DFT results

According to r2SCAN+U, VCrKO6 in P21 has a net spin moment of 0.00 μ_B/atom.

According to r2SCAN, LaPbTlSe6 in I4cm has a Debye sound velocity of 1.79 km s⁻¹, a fastest elastic wave speed in any crystal direction of 3.77 km s⁻¹, a minimum acoustic velocity v_min over all propagation directions of 1.30 km s⁻¹, a characteristic acoustic impedance of the polycrystalline material of 20.2 MRayl and a κ_min (Cahill, 300 K) of 0.37 W/mK.

At the PBE level, V4TaTi in F-43m shows a volume per atom of 15.0 Å3/atom.

According to HSE06, MnCoNiAl in F-43m has a maximum local moment m_max of 3.68 Bohr magnetons, a volume magnetization μ0M of 1.22 T and an E(lowest non-FM order) − E(FM) of 102 meV per magnetic atom. Experiment gives MnCoNiAl (alloy, Pm-3m) a saturation moment per atom of 1.17 μB (0 K, VSM at 1.5 T).

According to r2SCAN+rVV10, AcCs2Br5 in C2/c has a mass per unit volume of 4.45 g/cm³, an E_compound − E_competing phases of 40 meV/atom and a cohesion energy of 3.81 eV/atom.

According to r2SCAN+rVV10, Cu5O8Se2Cl2 in P-1 has a maximum local moment m_max of 0.64 Bohr magnetons, a volume magnetization μ0M of 0.00 T and an E(lowest non-FM order) − E(FM) of -24 meV per magnetic atom.

At the r2SCAN level, CuPaO3 in C2/m shows a formation energy from the elements of -2.69 eV/atom.

According to the learned potential PET-MAD, at its own relaxed structure and not DFT's, RbAu2Bi3 in Cmcm has an average atomic volume calculated with a machine-learning force field (MLFF) of 33.09 Å3/atom, a MLIP formation energy of -0.137 eV/atom and a machine-learning force field (MLFF) energy above rival phases of 61 meV/atom.

According to r2SCAN+U, VO in Cmcm has a mass per unit volume of 5.55 g/cm³. When VO (Fm-3m) is measured, the density is 5.758 g/cm³.

At the r2SCAN level, CdZnS2 in Pna21 shows a volume per atom of 22.3 Å3/atom.

At the r2SCAN+rVV10 level, Ba(OH)2·2H2O in Cm shows a formation energy from the elements of -1.47 eV/atom.

At the r2SCAN+D4 level, MoLi3Br6 in R32 shows a formation energy from the elements of -1.34 eV/atom.

According to PBE, YMg2Ni in Cmcm has a mass per unit volume of 3.90 g/cm³, an E_compound − E_competing phases of 1 meV/atom, a cohesion energy of 3.23 eV/atom and a DOS at the Fermi level of 0.64 per eV per atom.

According to r2SCAN, SrCo2S2 in I4/mmm has a volume per atom of 17.0 Å3/atom.

At the r2SCAN level, Sr3NiInO6 in R-3c shows a formation energy from the elements of -2.36 eV/atom.

At the r2SCAN+U level, FeCaF6 in P-1 (remark: the magnetic order is undecided) shows a maximum local moment m_max of 3.29 Bohr magnetons, a volume magnetization μ0M of 0.42 T and an E(lowest non-FM order) − E(FM) of -0.1 meV per magnetic atom.

At the r2SCAN level, HfFe4Ge2 in Pnnm shows a mass per unit volume of 9.23 g/cm³, an E_compound − E_competing phases of 67 meV/atom, a cohesion energy of 4.90 eV/atom and a DOS at the Fermi level of 0.44 per eV per atom.

At the PBE level, Sc2YGdO6 in Pmc21 shows a volume per atom of 13.8 Å3/atom.

According to r2SCAN, AgCl in R3m has a volume per atom of 24.4 Å3/atom. In experiments on AgCl (Fm-3m), the volume is 21.33 Å³/atom (diffraction).

At the r2SCAN level, Na3Pt10Si5 in R32 shows a formation energy from the elements of -0.72 eV/atom.

According to optB86b-vdW, P2Se3 in C2 has a computed ΔE (lowest direct gap − fundamental gap, free-standing 1L) of 0.17 eV, an ionisation energy of a free-standing layer of 5.59 eV, a work function difference ΔΦ between the two faces of a free-standing layer of 0.00 eV, a computed bandgap difference ΔEg (isolated layer minus bulk crystal) of 1.00 eV and a 2D magnetization M2D of a freestanding layer of 0 μB per nm².

According to r2SCAN+rVV10, BaLi2As2 in I4/mmm has a volume per atom of 21.7 Å3/atom.

At the r2SCAN level, PbPtNa in P4/nmm shows a mass per unit volume of 9.36 g/cm³, a cohesion energy of 3.51 eV/atom and a DOS at the Fermi level of 0.323 per eV per atom.

At the AFQMC on cohesion (with the RPA's size correction) level, nantokite (CuCl) shows an auxiliary-field QMC cohesive energy E_coh of 3.16 eV/atom and a ratio of the correlation contribution to the total cohesive energy of 40 %. Experiment gives it a cohesive energy of 143 kcal/mol.